optB88-vdW predicts that In3AlP3Sb in Pmm2, No. 25 (biaxial ε_∥ = +3%, (100) plane) has a lowest optical-branch frequency at the BZ center (negative for an imaginary mode) of 56.81 cm⁻¹. rVV10 gives Ti2TaS5Se in P3m1, No. 156 a lowest optical-branch frequency at the BZ center (negative for an imaginary mode) of 26.00 cm⁻¹. PBEsol gives Ba4CaTe5 in I4/mmm (+1.6% biaxial strain in the (110) plane) a lowest optical-branch frequency at the BZ center (negative for an imaginary mode) of 25.42 cm⁻¹. r²SCAN gives alpha-quartz GeO2 (uniaxially strained by -1.6% along [1-100]) a lowest optical-branch frequency at the BZ center (negative for an imaginary mode) of 121.5 cm⁻¹, an average high-frequency dielectric constant of 2.965 and a static refractive index n(0) averaged over directions of 1.722. As measured, unstrained GeO2 (P42/mnm) has an electronic permittivity of 4.4 (along c). As measured, unstrained GeO2 (quartz, P3121) has a refractive index of 1.735. r²SCAN gives NbPd in Pmma, No. 51 a lowest optical-branch frequency at the BZ center (negative for an imaginary mode) of 57.84 cm⁻¹. HSE06+D3(BJ) gives TaVCSe2 in P3m1, No. 156 a lowest optical-branch frequency at the BZ center (negative for an imaginary mode) of 117.4 cm⁻¹. r²SCAN predicts that LaIrGa3 in I4mm, No. 107 has a lowest optical-branch frequency at the BZ center (negative for an imaginary mode) of 63.55 cm⁻¹. PBEsol predicts that Zn3S2Te in I-4m2 has a lowest optical-branch frequency at the BZ center (negative for an imaginary mode) of 58.68 cm⁻¹.